Simulation summary

Ga4AlN5 (I-4m2), at 4 GPa | DFT (r2SCAN) | lattice constant a 3.148 Å | lattice constant c 22.21 Å | density 5.670 g/cm³ | mean distance to the nearest neighbour 1.920 Å | shortest distance from Al to its first shell of neighbours 1.884 Å | longest distance from Al to its first shell of neighbours 1.884 Å
magnesium metavanadate (#12), biaxially strained by -1.6% in the (010) plane | hybrid DFT (HSE06) | lattice constant a 9.800 Å | lattice constant b 3.518 Å | lattice constant c 6.821 Å | density 3.171 g/cm³ | mean distance to the nearest neighbour 1.718 Å | shortest distance from V to its first shell of neighbours 1.609 Å [measured: MgV2O6 (C2/m): a = 9.279, b = 3.502, c = 6.731 Å (powder, X-ray diffraction, on the paper's own axes)]